At the WC level, ScInAl2N4 [Pmm2] shows a computed largest energy gap near the Fermi level of 1.622 eV and a computed energy gap between occupied and unoccupied states of 1.622 eV.
According to DFT-PBEsol, gold replacing cadmium (site 1 of 4) in Mg3Cd4S6Se [Cm] (substitution level 1/8) has a computed largest energy gap near the Fermi level of 1.220 eV and a computed energy gap between occupied and unoccupied states of 0.000 eV.
According to hybrid DFT (HSE06), magnesium replacing silver (site 1 of 2) in AgCrTiS4 [P2/m] (substitution level 1/4) has a computed largest energy gap near the Fermi level of 0.218 eV, a computed energy gap between occupied and unoccupied states of 0.000 eV, a total magnetic moment per cell of 13 μB and a largest on-site spin moment of 2.934 μB.
At the hybrid DFT (HSE06) level, Si substituting for N (next to 1 Al and 3 Ga) in Ga3AlN4 [Pmm2] (1 in 16) (remark: doubtful) shows a computed largest energy gap near the Fermi level of 0.845 eV. Measurements on Al0.25Ga0.75N (alloy) find an optical gap of 4.2 eV (film, nanostructure, 10 K, approximate absorption edge, waveguide layer in GaN quantum dot heterostructure, photoluminescence excitation).
According to hybrid DFT (HSE06), a neutral nitrogen vacancy (site 1 of 5) in Ga8N7P [Cm] (supercell of 32 atoms) has a computed largest energy gap near the Fermi level of 0.839 eV and a computed energy gap between occupied and unoccupied states of 0.000 eV.
At the DFT-PBEsol level, a neutral oxygen vacancy (site 1 of 2) in MgZnO2 [Pmc2_1] (supercell of 32 atoms) shows a computed largest energy gap near the Fermi level of 2.194 eV and a computed energy gap between occupied and unoccupied states of 2.194 eV. When Mg0.5Zn0.5O (alloy) is measured, the band gap is 4.5 eV (film).
At the hybrid DFT (HSE06) level, neutral interstitial copper in A-site-ordered spinel CuGaCr4S8 (supercell of 28 atoms) (remark: not the ground state; doubtful: the moment doesn't fit the electron count, so bands are partly filled on this k-mesh) shows a computed largest energy gap near the Fermi level of 0.604 eV, a computed energy gap between occupied and unoccupied states of 0.000 eV, a total magnetic moment per cell of 24.25 μB and a largest on-site spin moment of 3.174 μB.
According to hybrid DFT (HSE06), iron replacing manganese in H4MnPO5F [P-1] (substitution level 1/4) has a computed largest energy gap near the Fermi level of 4.103 eV, a computed energy gap between occupied and unoccupied states of 4.103 eV, a total magnetic moment per cell of 19 μB and a largest on-site spin moment of 4.462 μB.
According to hybrid DFT (HSE06), In5P3S3 [Pm] has a computed largest energy gap near the Fermi level of 1.762 eV and a computed energy gap between occupied and unoccupied states of 1.762 eV.
According to DD-r²SCANH, a neutral yttrium vacancy in YInSe3 [R3c] (supercell of 30 atoms) has a computed largest energy gap near the Fermi level of 1.105 eV, a computed energy gap between occupied and unoccupied states of 1.105 eV, a total magnetic moment per cell of 1 μB and a largest on-site spin moment of 0.309 μB.
According to DFT-PBEsol, sulfur replacing nitrogen (site 2 of 3) in YScInN3 [Imm2] (substitution level 1/15) has a computed largest energy gap near the Fermi level of 1.202 eV and a computed energy gap between occupied and unoccupied states of 0.000 eV.
According to hybrid DFT (HSE06), MgCd3Te4 [P-43m] has a computed largest energy gap near the Fermi level of 1.986 eV and a computed energy gap between occupied and unoccupied states of 1.986 eV.
According to BLYP, Ga3Al4P3Sb4 [Cm] has a computed largest energy gap near the Fermi level of 0.657 eV and a computed energy gap between occupied and unoccupied states of 0.657 eV.
According to mBEEF, N substituting for O (site 1 of 3) in SrAl2O4 [Ama2] (12.5% N) (remark: doubtful) has a computed largest energy gap near the Fermi level of 2.670 eV. Measurements on undoped SrAl2O4 (P21) find an optical gap of 6.5 eV (onset of fundamental absorption in VUV spectra).
At the hybrid DFT (HSE06) level, Hf substituting for Y in YInSe2 [R-3m] (1 in 7) shows a computed largest energy gap near the Fermi level of 0.990 eV, a computed energy gap between occupied and unoccupied states of 0.000 eV, a total magnetic moment per cell of 1 μB and a largest on-site spin moment of 0.217 μB.
At the DD-RSH-CAM level, a neutral oxygen vacancy (site 2 of 4) in GdBiO3 [Cm] (supercell of 30 atoms) shows a computed largest energy gap near the Fermi level of 2.314 eV, a computed energy gap between occupied and unoccupied states of 2.063 eV, a total magnetic moment per cell of 42 μB and a largest on-site spin moment of 6.976 μB. In experiments on undoped GdBiO3 (fluorite-type cubic, Fm-3m), the band gap is 2.25 eV (powder, UV-Vis diffuse reflectance).
At the hybrid DFT (HSE06) level, lanthanum replacing lutetium in Lu2Ti2O7 [C2/m] (substitution level 1/6) shows a computed largest energy gap near the Fermi level of 5.603 eV and a computed energy gap between occupied and unoccupied states of 5.603 eV.
According to hybrid DFT (HSE06), Cs4AuH3 [Pmmm] has a computed largest energy gap near the Fermi level of 2.439 eV and a computed energy gap between occupied and unoccupied states of 2.439 eV.
According to TM, KNiRhCl6 [P312] has a computed largest energy gap near the Fermi level of 1.820 eV and a computed energy gap between occupied and unoccupied states of 1.820 eV.
At the hybrid DFT (HSE06) level, Se substituting for N in ZnGaNO [Pca21] (1 in 8) shows a computed largest energy gap near the Fermi level of 2.237 eV and a computed energy gap between occupied and unoccupied states of 0.000 eV.
At the DFT-PBEsol level, lutetium replacing strontium in cubic double perovskite Sr2AlTaO6 (substitution level 1/8) shows a computed largest energy gap near the Fermi level of 3.622 eV and a computed energy gap between occupied and unoccupied states of 0.000 eV.
According to r²SCAN+D3(BJ), HgZnSe2 [I-42d] has a computed largest energy gap near the Fermi level of 0.477 eV and a computed energy gap between occupied and unoccupied states of 0.477 eV.
According to hybrid DFT (HSE06), silicon replacing bismuth (site 3 of 3) in Bi3InS6 [Cm] (substitution level 1/9) (remark: doubtful: the k-mesh, or the interpolation on it, may be too coarse) has a computed largest energy gap near the Fermi level of 1.265 eV and a total magnetic moment per cell of 1 μB.
At the M08-HX level, Sr8Zn6SF27 [P-6] (remark: doubtful) shows a computed largest energy gap near the Fermi level of 5.738 eV.
According to DFT-PBEsol, tin replacing bismuth in SrBi2Al2O7 [R32] (substitution level 1/8) has a computed largest energy gap near the Fermi level of 2.000 eV and a computed energy gap between occupied and unoccupied states of 0.640 eV.
According to hybrid DFT (HSE06), a neutral oxygen vacancy in a sheet of ZrP2O6F2 (supercell of 33 atoms) has a computed largest energy gap near the Fermi level of 5.049 eV and a computed energy gap between occupied and unoccupied states of 5.049 eV.
According to HSE12, Pt substituting for Ni in a sheet of Sn2NiF6 (1 in 4) has a computed largest energy gap near the Fermi level of 4.221 eV, a computed energy gap between occupied and unoccupied states of 4.221 eV and a largest on-site spin moment of 1.811 μB.
According to hybrid DFT (HSE06), zinc replacing aluminum (6-fold site) in mullite-type Bi2Al4O9 (substitution level 1/8) has a computed largest energy gap near the Fermi level of 3.941 eV and a computed energy gap between occupied and unoccupied states of 0.000 eV.
At the hybrid DFT (HSE06) level, a neutral iron vacancy in cryolite-type Na3FeF6 (supercell of 40 atoms) (remark: doubtful) shows a computed largest energy gap near the Fermi level of 1.333 eV.
At the DFT-PBEsol level, Ag substituting for Mg (site 1 of 2) in Mg2Cd3S5 [R3m] (1 in 8) (remark: doubtful: the moment doesn't fit the electron count, so bands are partly filled on this k-mesh) shows a computed largest energy gap near the Fermi level of 1.390 eV and a computed energy gap between occupied and unoccupied states of 0.000 eV.
According to hybrid DFT (HSE06), α-V2O5 (remark: doubtful: it relaxed to a cell whose proportions differ from the given one's by over 8%) has a computed largest energy gap near the Fermi level of 3.730 eV and a computed energy gap between occupied and unoccupied states of 3.730 eV. In the lab, V2O5 (Pmmn) shows a band gap of 2.23 eV.
According to DD-r²SCANH, mercury replacing indium (site 2 of 2) in TlInBr3 [R3] (substitution level 1/6) has a computed largest energy gap near the Fermi level of 0.484 eV and a computed energy gap between occupied and unoccupied states of 0.000 eV.